Q: What does r2SCAN give for the Ni2Co3Y(10-11) surface (P6/mmm)?
A: The surface energy is 2.15 J/m².

Q: What does r2SCAN give for GaFeMgO4 (P4122)?
A: The lowest optical vibration is 134 cm⁻¹.

Task: estimate the PBE0 result for geikielite (MgTiO3) (R-3).
Answer: formation energy -3.11 eV per atom
Experiment gives it a formation enthalpy of -1573.6 kJ/mol.

Q: What does r2SCAN give for Pd12HfLa3 (P4/mmm)?
A: The density is 10.90 g/cm³, the energy above competing phases is 6 meV/atom, the cohesive energy is 5.04 eV/atom and the states at Fermi level is 0.21 per eV per atom.

Q: What does strained cells' levels (r²SCAN, without spin-orbit coupling) give for Ba2SnTe3 (C2/c)?
A: The electrons' deformation potential is 2.7 eV.

Q: What does the bands' velocities (r²SCAN, with PBEsol's spin-orbit correction) give for Zr3SnO (Cmcm)?
A: The plasma energy in r2SCAN is 3.08 eV.

Q: What does r2SCAN give for the W5Ge3(110) surface (I4/mcm)?
A: The surface energy is 1.49 J/m².

Task: estimate the HSE06 result for Ba2Sc2B4O11 (C2/c).
Answer: calculated least direct gap 5.32 eV

Q: What does r²SCAN's bands with HSE06's correction to the gap (with spin-orbit coupling) give for NiCuSbS3 (P212121) (temperature: 600, carriers: electrons, doping: 19)?
A: The calculated band gap with spin-orbit coupling is 1.33 eV.

Task: estimate the Boltzmann equation in r²SCAN result for chromatite (calcium chromate).
Answer: share of the lattice thermal conductivity that is tunnelling between modes at 300 K by the Boltzmann equation in r2SCAN 7.08 % and mean width of the phonons, as a share of their frequency, at 300 K by the Boltzmann equation in r2SCAN 2.86 %

Q: What does G₀W₀@r²SCAN give for PdSc2Ge (P21/m)?
A: The lifetime of electrons at 2 eV by G0W0 is 5.2 fs, the inelastic mean free path of electrons at 2 eV by G0W0 is 0.9 nm, the inelastic mean free path of electrons at 5 eV by G0W0 is 0.3 nm, the lifetime of holes at 2 eV by G0W0 is 4.8 fs and the inelastic mean free path of holes at 2 eV by G0W0 is 1.9 nm.

Task: estimate the r²SCAN+rVV10 result for the (211) surface of BaBi3 (Pm-3m).
Answer: surface energy 0.53 J/m²

Q: What does r²SCAN+U give for Cu5O2(AsO4)2 (P-1) (temperature: 300) (remark: without scattering by spins)?
A: The lattice thermal conductivity in its best direction at 300 K by the Boltzmann equation in r2SCAN+U is 3.66 W/(m K), the mean lattice thermal conductivity with one isotope of each element at 300 K by the Boltzmann equation in r2SCAN+U is 2.46 W/(m K), the lattice thermal conductivity along a at 300 K by the Boltzmann equation in r2SCAN+U is 1.73 W/(m K), the lattice thermal conductivity along b at 300 K by the Boltzmann equation in r2SCAN+U is 2.68 W/(m K) and the lattice thermal conductivity along c at 300 K by the Boltzmann equation in r2SCAN+U is 2.34 W/(m K).

Task: estimate the r2SCAN result for Y3HoN4 (Pm-3m).
Answer: shear modulus 131 GPa and Young's modulus 314 GPa

Q: What does r²SCANh give for barium tritelluride (P-421m)?
A: The calculated band gap is 1.61 eV.

Task: estimate the r2SCAN result for ZrHfCa4O8 (Pbam).
Answer: shear modulus 75 GPa and Young's modulus 189 GPa

Q: What does r2SCAN give for Ga2InLa2 (Cmmm)?
A: The spread of the superconducting gap over the Fermi surface in r2SCAN, with any correction for spin-orbit coupling is 43 %, the London penetration depth without defects in r2SCAN, with any correction for spin-orbit coupling is 82 nm, the coherence length without defects in r2SCAN, with any correction for spin-orbit coupling is 332 nm, the product of λ and the phonons' mean square energy is 70.5 meV² and the logarithmic mean energy of the phonons that couple in r2SCAN, with any correction for spin-orbit coupling is 9.3 meV.

Q: What does r2SCAN give for Ni8Co (I4/mmm)?
A: The shear modulus is 111 GPa and the Young's modulus is 285 GPa.

Q: What does r²SCAN with the gap of HSE06, with independent particles give for CdAsP (Pna21)?
A: The film's extinction coefficient k at 193 nm is 2.38 and the film's refractive index n at 193 nm is 1.75.

Q: What does HSE06 give for CsNaHfTe3 (C2/c)?
A: The calculated band gap is 1.75 eV.

Q: What does Boltzmann equation in r²SCAN give for MoYB4 (Pbam)?
A: The share of the lattice thermal conductivity that is tunnelling between modes at 300 K by the Boltzmann equation in r2SCAN is 0.67 %, the ratio of the best direction's lattice thermal conductivity to the worst's at 300 K by the Boltzmann equation in r2SCAN is 1.25, the lattice thermal conductivity in its worst direction at 300 K by the Boltzmann equation in r2SCAN is 39.16 W/(m K), the mean width of the phonons, as a share of their frequency, at 300 K by the Boltzmann equation in r2SCAN is 0.39 % and the mean lattice thermal conductivity at 300 K by the Boltzmann equation in r2SCAN is 43.56 W/(m K).

Task: estimate the r²SCAN, with independent particles result for Ir3La3O11 (Pn-3).
Answer: film's extinction coefficient k at 248 nm 0.65 and film's refractive index n at 248 nm 2.36

Task: estimate the r²SCAN+rVV10 result for ZrCu2Se3 (C2/m).
Answer: lattice thermal conductivity along a at 300 K by the Boltzmann equation in r2SCAN 1.59 W/(m K), lattice thermal conductivity along b at 300 K by the Boltzmann equation in r2SCAN 2.23 W/(m K), lattice thermal conductivity along c at 300 K by the Boltzmann equation in r2SCAN 1.28 W/(m K), free path beyond which half of the heat is carried at 300 K by the Boltzmann equation in r2SCAN 43.9 nm, mean lattice thermal conductivity with one isotope of each element at 300 K by the Boltzmann equation in r2SCAN 1.73 W/(m K) and share of the heat-carrying phonons' scattering that is by four-phonon collisions at 300 K by the Boltzmann equation in r2SCAN 12.7 %

Q: What does r2SCAN give for RuCdO4 (P2/c)?
A: The formation energy is -1.04 eV per atom.

Task: estimate the r²SCAN, of the electrons alone, at long wavelengths result for Cd(OH)2 (P-3m1).
Answer: birefringence 0.154 and refractive index 1.799
In experiments on it, the refractive index is 1.7 (at 589 nm, along c).

Q: What does r2SCAN give for alpha-strontium metasilicate (C2/c)?
A: The formation energy is -3.27 eV per atom.
Experiment gives it a formation enthalpy of -3.219 eV/atom (single crystal, 298 K).

Q: What does r²SCAN+U give for Zn2VO4 (Imma)?
A: The free path beyond which half of the heat is carried at 300 K by the Boltzmann equation in r2SCAN+U is 49.1 nm, the share of the heat-carrying phonons' scattering that is by four-phonon collisions at 300 K by the Boltzmann equation in r2SCAN+U is 8.6 % and the share of the lattice thermal conductivity in r2SCAN+U at 300 K that is left in grains of 50 nm is 55.7 %.

Q: What does r²SCAN+rVV10 give for Ca2Sn3O8 (C2/m) (no spin)?
A: The shear modulus is 51.7 GPa and the Young's modulus is 136 GPa.

Q: What does HSE06 give for P2Te2O9 (Cc)?
A: The calculated least direct gap is 5.07 eV.
As measured, it has a band gap of 4.3 eV.

Task: estimate the r²SCAN+U result for IrVO5 (C2/c).
Answer: volume 13.1 Å³ per atom

Q: What does r2SCAN give for the (201) surface of Li5Mg2Ag5 (C2/m)?
A: The surface energy is 0.71 J/m².

Q: What does r2SCAN give for Ba6HfO8 (Fm-3m)?
A: The lattice thermal conductivity along a at 300 K by the Boltzmann equation in r2SCAN is 1.84 W/(m K), the lattice thermal conductivity along b at 300 K by the Boltzmann equation in r2SCAN is 1.84 W/(m K), the lattice thermal conductivity along c at 300 K by the Boltzmann equation in r2SCAN is 1.84 W/(m K), the free path beyond which half of the heat is carried at 300 K by the Boltzmann equation in r2SCAN is 7.0 nm, the mean lattice thermal conductivity with one isotope of each element at 300 K by the Boltzmann equation in r2SCAN is 1.84 W/(m K) and the share of the heat-carrying phonons' scattering that is by four-phonon collisions at 300 K by the Boltzmann equation in r2SCAN is 12.9 %.